GdNi2B2C (I4/mmm) | DFT-PBE | net magnetic moment: 1.2 μB/atom; vs expt.: saturation moment per atom 1.2 μB (single crystal, in a saturating field, 1.5 K, extraction magnetometry)
Co2ZrGa Heusler alloy | DFT (LDA) | net magnetic moment: 0.1 μB/atom
Co3Cu (P-6m2) | DFT-PBEsol | net magnetic moment: 1.2 μB/atom
Zr2FeSe2S2 (Cm), +1% biaxial strain in the (001) plane, other dimensions held | DFT (LDA) | net magnetic moment: 0.3 μB/atom
NaMnO2 (P-1), -3.6% biaxial strain in the (001) plane | PBE+U | net magnetic moment: 0.0 μB/atom
CsTiICl2 (P4/mmm), -2.25% uniaxial strain along [100], other dimensions held | revPBE | net magnetic moment: 0.4 μB/atom
FePt2Ni (P-6m2) | DFT-PBE | net magnetic moment: 1.0 μB/atom
Ti2NbVO8 (Cm), +1% biaxial strain in the (001) plane | DFT-PBEsol | net magnetic moment: 0.2 μB/atom
RhCo2Ni (Pmm2), +2.4% uniaxial strain along [010] | DFT-PBE | net magnetic moment: 1.2 μB/atom
Fe8PtNi3 (P-3m1) | DFT-PBEsol | net magnetic moment: 1.9 μB/atom
RuRhCo2 (C2/m), +1% biaxial strain in the (100) plane | DFT-PBE | net magnetic moment: 0.8 μB/atom
Fe2PtNi (P2/m), +3% uniaxial strain along [010], other dimensions held | DFT-PBE | net magnetic moment: 1.6 μB/atom
cryolite-type Na3CrF6 | DFT-r2SCAN | net magnetic moment: 0.3 μB/atom
Fe3Si (Fm-3m) | DFT-r2SCAN | net magnetic moment: 1.7 μB/atom; vs expt.: saturation moment per atom 1.27 μB (D0_3, 6.5 K, bulk, prepared at 800 C)
WVS4 (P-3m1), -1% biaxial strain in the (0001) plane | PBE+D3(BJ) | net magnetic moment: 0.1 μB/atom
NiSnI6 (R3) | mBJ | net magnetic moment: 0.2 μB/atom
SrMnPb2 (I4/mmm) | DFT (LDA) (remark: not the ground state) | net magnetic moment: 0.8 μB/atom
Cs2Ni2As2O7 (Imm2) | PBE+U | net magnetic moment: 0.0 μB/atom
RuVO3 (R3c) | DFT-PBE (remark: not the ground state) | net magnetic moment: 0.0 μB/atom
BiFeAl2O6 (R3) | DFT-r2SCAN (remark: not the ground state) | net magnetic moment: 0.5 μB/atom
ordered MnPS1.5Se1.5 (Cm), -0.5% biaxial strain in the (001) plane | DFT (LDA) | net magnetic moment: 0.0 μB/atom
La4TiV2O12 (P1) | PBE+U | net magnetic moment: 0.0 μB/atom
Pb2FeTaO6 (Fm-3m), +1% uniaxial strain along [111] | DFT-r2SCAN (remark: not the ground state) | net magnetic moment: 0.5 μB/atom
CaY2CrO6 (R-3) | DFT (LDA) | net magnetic moment: 0.2 μB/atom